When SmSI-type HfNCl (start: r²SCAN) is calculated with G0W0 from r²SCAN, the smallest direct quasiparticle gap from G0W0 on top of r2SCAN is 3.82 eV and the Eg,dir − Eg (G0W0 on r2SCAN) is 0.30 eV. Experiment gives it a smallest direct gap of 4.0 eV (powder, optical spectroscopy).